Simulation summary

formula  symmetry  method  volume [Å³/atom]  lab value
WC-type vanadium(III) nitride  -  r2SCAN  8.5  VN (Fm-3m): volume 8.79 Å³/atom (diffraction)
OsAsS  Pbca  r²SCAN+rVV10  16.1  -
NbVTc₂  Fm3̄m, cubic  r2SCAN  14.8  -
SrPd2Ge  R-3m  r2SCAN  21.9  -
Ba₂LaFeO₆  Fm3̄m, cubic  r²SCAN+U  14.8  -
InAl₄N₅  P2₁, monoclinic  HSE06  11.2  -
Ni₂Rh₂Ir  C2/m, monoclinic  r²SCAN+rVV10  12.5  -
RbBaBiInO₆  F4̄3m, cubic  r2SCAN  15.3  -
YBiAlTe₃  P3̄m1, trigonal  r²SCAN+D4  34.9  -
LiZn₃  P6/mmm, hexagonal  r2SCAN  15.9  -
Ta5Nb3O12  R-3  HSE06  13.6  -
alpha-As2Te3  C2/m  vdW-DF3-opt2  28.6  volume 28.45 Å³/atom (diffraction)